| crystal | symmetry | system | measured | method | remark | average volume per atom [Å³/atom] |
|---|---|---|---|---|---|---|
| tetragonal Al5P4As | I-4m2 | at 1 GPa | - | r2SCAN | - | 20.7 |
| monoclinic Ni4Au | C2/m | - | - | HSE06 | - | 13.0 |
| LaAgSeTe | R-3m | - | - | r2SCAN | - | 29.8 |
| Nb2Cu3Ag | P-6m2 | - | - | PBEsol | - | 14.2 |
| monoclinic HfZrSe2Te2 | P2/m | - | - | LDA | - | 25.6 |
| tetragonal PtCu3 | I4/mmm | - | - | PET-OMAD-S (machine-learned potential) | - | 12.3 |
| LuSc5N6 | P-3m1 | - | - | PBEsol | - | 11.4 |
| tetragonal Pd4PtAg4 | I4/mmm | +2% uniaxial strain along [001] | - | AM05 | - | 15.5 |
| Ge2Sn4SiC | Amm2 | - | - | PET-MAD-S 1.6 (machine-learned potential) | - | 25.0 |
| Na2NiO2 | R-3m | - | Na2NiO2 (Cmc21): volume = 11.84 Å³/atom (diffraction) | HSE06 | doubtful: it relaxed to a cell whose proportions differ from the given one's by over 8% | 15.4 |
| orthorhombic La2AlGa | Amm2 | - | - | MACE-MPA-0 (machine-learned potential) | - | 28.6 |
| cubic IrPdCuGa | F-43m | - | - | LDA | - | 13.0 |
| monoclinic AlNb2Mo3 | P2/m | - | - | SG4 | - | 15.9 |
| cubic In3AlSb4 | P-43m | - | - | PET-OMat-S+D3(BJ) (machine-learned potential) | - | 33.5 |
| magnesium metagermanate ilmenite | - | -2% uniaxial strain along [0001] | unstrained MgGeO3 (R-3): volume = 9.67 Å³/atom (diffraction) | rigid-ion Morse (force field) | - | 9.8 |
| hexagonal Sc4O2SbTe | P-6m2 | - | - | PBEsol | - | 16.4 |
| 27R-carborundum | - | -1.6% biaxial strain in the (0001) plane | unstrained SiC (27-layer polytype, R3m): volume = 10.34 Å³/atom (diffraction) | EDIP (force field) | - | 10.1 |
| trigonal SrLaPt2Sb2 | P-3m1 | - | - | r2SCAN+rVV10 | - | 26.1 |
| Cu3Au-type MnZn3 | - | - | volume = 14.38 Å³/atom (diffraction) | PBEsol | not the ground state | 13.0 |
| SrPbSe2 | R-3m | - | - | PBEsol | - | 29.2 |
| cubic Pt3Cd | Pm-3m | +0.8% biaxial strain in the (001) plane | - | HSE06 | - | 16.0 |
| cubic Pt7Pd | Fm-3m | - | - | GFN1-xTB (tight binding) | - | 17.1 |
| monoclinic RhClI2 | C2/m | - | - | optB88-vdW | - | 30.9 |
| tetragonal SrPtGe3 | I4mm | at 5 GPa | - | HSE06 | - | 19.5 |